First-principles data

According to HSE06@PBE, LiGaSe<sub>2</sub> (lithium gallium selenide) (Fdd2) has a calculated band gap of 2.9 eV. In experiments on LiGaSe2 (Pna21), the band gap is 3.66 eV (at 80 K, from the optical absorption edge, on a single crystal). At the r²SCAN+rVV10 level, the zinc bismuth tin oxide ZnBi<sub>2</sub>SnO<sub>6</sub> (Cm) shows a calculated band gap of 2.2 eV. According to DFT (r2SCAN), the barium lead tin oxide Ba<sub>2</sub>PbSn<sub>3</sub>O<sub>9</sub> (P4/mmm) has a mean electron mass of 0.24 electron masses. At the DFT (LDA) level, Ge<sub>2</sub>SiN<sub>4</sub> (P2<sub>1</sub>/m) (ε<sub>biax</sub> = +3% in the (001) plane) shows a mean electron mass of 0.34 electron masses. At the DFT (r2SCAN) level, AgAu3Se2 (R-3m) shows a density of 11.58 g/cm³, a mean distance to the nearest neighbour of 2.719 Å, a lattice constant a of 3.989 Å, a lattice constant c of 26.75 Å and a mean distance from the Au site to its first shell of neighbours of 3.042 Å. According to r²SCAN+D3(BJ), Cd<sub>4</sub>Se<sub>2</sub>STe (Pmm2) (uniaxial [100] strain of +3%) has a hole mass (harmonic mean over directions) of 0.267 m_e. At the PBE+D4 level, zabuyelite (Li2CO3) (C2/c) (-0.75% biaxial strain in the (100) plane) shows a mean electron mass of 2.08 electron masses. At the PBE+D3(BJ) level, the zinc cadmium selenide ZnCd<sub>3</sub>Se<sub>4</sub> (I-42m) (uniaxial [110] strain of -0.8%) shows a mean transverse strain of 0.385 %. At the DFT (PBEsol) level, PbSnO<sub>2</sub>S (P4/mmm) (at p = 3 GPa) shows a lattice constant a of 4.048 Å, a lattice constant c of 4.985 Å, a density of 7.926 g/cm³, a mean distance to the nearest neighbour of 2.285 Å and a mean distance from the Pb site to its 12 nearest neighbours of 3.095 Å. According to DFT (r2SCAN), a sheet of MoSe2 (+2.25% biaxial strain in its plane) has a mean distance to the nearest neighbour of 2.550 Å, a height between the outermost atoms of 3.262 Å, a shortest distance from Mo to its first shell of neighbours of 2.550 Å and a longest distance from Mo to its first shell of neighbours of 2.550 Å. At the MACE-MPA-0 (machine-learned potential) level, γ-tellurium dioxide (P2<sub>1</sub>2<sub>1</sub>2<sub>1</sub>) (ε<sub>biax</sub> = +0.75% in the (001) plane) shows a volume of 17 Å³ per atom. Experimentally, unstrained TeO2 (P212121) has a volume of 15.23 Å³/atom (diffraction). According to DFT (PBEsol), the In-Al-Bi compound InAl<sub>2</sub>Bi<sub>3</sub> (P3m1) has a bulk modulus of 40 GPa. According to DFT (PBE), Ti2PtAu (P4/mmm) (remark: doubtful) has a mean Fermi velocity of 3.225 10⁵ m/s. At the DFT (PBE) level, W3CP2 (R32) shows a density of states within about 0.2 eV of the Fermi level of 0.400 states/eV per atom, a shear modulus (Hill average) of 140.2 GPa, a Young's modulus (Hill average) of 358.9 GPa, an elastic constant C11 of 403.2 GPa, an elastic constant C12 of 176.6 GPa and an elastic constant C13 of 197.5 GPa. At the DFT (PBE) level, the Sm-Hf-Mn compound Sm<sub>2</sub>HfMn<sub>16</sub> (R3m) shows an energy of formation of 0.1 eV per atom. At the DFT (PBE) level, the indium aluminum nitride InAlN<sub>2</sub> (P-4m2) shows an energy relative to the P-6m2 structure of -315.3 meV/atom.